DFT results

Task: estimate the PBEsol+SOC result for ceria (CeO2) (Fm-3m).
Answer: computed width of the largest electronic gap close to EF 1.874 eV and computed occupied-unoccupied gap 1.874 eV
When it is measured, the band gap is 3.2 eV (cubic).

Task: estimate the HISS result for TaNb (R-3m).
Answer: longitudinal wave velocity of the polycrystalline aggregate 4.936 km/s, polycrystalline shear wave velocity 2.379 km/s and elastic-constant Debye temperature TD 301.9 K
Measurements on TaNb (alloy, Im-3m) find a Debye temperature of 239 K (calorimetric, T³ term of normal-state heat capacity).

Task: estimate the DFT-r2SCAN result for the (001) facet of monoclinic Cd3O2Cl2 (P2_1/c) (11.9 Å thick layer).
Answer: CBM depth below vacuum 4.58 eV

Q: What does DFT (LDA) give for a Ga substitutional on Hg (GaHg) (site 2 of 2) in trigonal Hg2Cd4Se5Te (P3m1) (sublattice concentration 1/6) (remark: doubtful)?
A: The total spin magnetic moment of the cell is 0.000 μB and the largest on-site spin moment is 0.000 μB.

Q: What does r2SCAN+SOC give for a Ga substitutional on Ge (GaGe) in rhombohedral PtSrBaGe (R3m) (sublattice concentration 1/7)?
A: The substitutional energy is 0.22 eV.

Task: estimate the DFT-PBEsol result for a (001) film of HfSi (about 8 Å thick, with Pt for the outermost Hf).
Answer: N(E) within ~0.2 eV of EF 0.695 states/eV per atom

Task: estimate the OFR2 result for a F substitutional on O (F_O) (2-fold site) in trigonal V5Ba5O14 (P-3m1) (sublattice concentration 1/14) (remark: doubtful: it includes the strain energy of another functional's geometry).
Answer: substitutional energy 0.71 eV

Task: estimate the DFT (LDA) result for the (101) surface of Mo4BSi (P4/mcc) (5.5 Å film).
Answer: N(E) within ~0.2 eV of EF 0.658 states/eV per atom

Q: What does DFT-r2SCAN give for tetragonal CuNiZr4 (P4/mcc)?
A: The a is 6.582 angstrom, the cell length c is 5.171 angstrom, the mass per unit volume is 7.222 g/cc, the average nearest-neighbor distance ⟨dNN⟩ is 2.696 angstrom and the shortest interatomic contact is 2.586 angstrom.

Task: estimate the DFT-HSE06 result for a Se substitutional on Si (SeSi) in wurtzite-derived zinc silicon nitride (sublattice concentration 1/8).
Answer: computed width of the largest electronic gap close to EF 2.678 eV and computed occupied-unoccupied gap 2.678 eV

Q: What does SOGGA give for neutral antisite Fe on the Sn sublattice (FeSn) in hexagonal Sn2Al3FeY3 (P-62m) (27-atom simulation cell) (remark: doubtful: the result may owe much to the strain of another method's geometry)?
A: The total spin magnetic moment of the cell is 3.938 μB and the largest on-site spin moment is 1.801 μB.

Task: estimate the PET-OMat-S (machine-learned potential) result for the (101) facet of tetragonal Cu4Ni (I4/mmm) (5.0 Å thick layer).
Answer: surface energy per unit area 1.84 J/m²

Q: What does DFT-r2SCAN give for tetragonal NiMgSi (P4/nmm)?
A: The a is 3.868 angstrom, the cell length c is 5.976 angstrom, the mass per unit volume is 4.127 g/cc, the average nearest-neighbor distance ⟨dNN⟩ is 2.455 angstrom and the shortest interatomic contact is 2.310 angstrom.

Q: What does SCAN give for SrMgGe (Pnma)?
A: The computed minimum direct band gap is 0.249 eV.

Q: What does HISS give for the (100) facet of orthorhombic CdPb2S3 (Imm2) (4.2 Å thick layer)?
A: The CBM depth below vacuum is 3.06 eV.

Task: estimate the DFT-HSE06 result for the (001) facet of orthorhombic antiperovskite Ba3SiO (3.7 Å thick layer).
Answer: CBM depth below vacuum 1.89 eV